## Mg7SiN6 (#72), +1.6% biaxial strain in the (001) plane
PBE results
volume per atom: 11.8 A^3/atom

## ScBi2TiO6 (#146)
SevenNet-l3i5 (machine-learned potential) results
volume per atom: 13.4 A^3/atom

## hexagonal cadmium telluride (#186)
PBE results
volume per atom: 36.5 A^3/atom
expt.: CdTe (F-43m): volume = 34.01 Å³/atom (diffraction)

## Ga2AlAs3 (#156), -1.5% biaxial strain in the (0001) plane
PBEsol results
volume per atom: 22.5 A^3/atom

## B2Al4NAs5 (#156)
PET-MAD-S 1.6 (machine-learned potential) results
volume per atom: 18.5 A^3/atom

## ordered Zr0.5Ti0.5Br1.5Cl1.5 (#157)
PBE+D3(BJ) results
volume per atom: 27.4 A^3/atom

## InAuN2 (#166)
PBEsol results
volume per atom: 12.4 A^3/atom

## Zn5Se3Te2 (Imm2)
PBEsol results
volume per atom: 24.4 A^3/atom

## fcc nickel, no spin
AM05 results
volume per atom: 10.2 A^3/atom
expt.: Ni (Fm-3m): volume = 10.94 Å³/atom (diffraction)

## CoNi2B3 (C2/m)
PBEsol results
volume per atom: 7.8 A^3/atom

## α-Si3N4 (P31c), at 6 GPa
PBE results
volume per atom: 10.5 A^3/atom
expt.: Si3N4 (P31c) at ambient pressure: volume = 10.49 Å³/atom (diffraction)

## PtNi2 (#71), -1% uniaxial strain along [100]
PBEsol results
volume per atom: 12.0 A^3/atom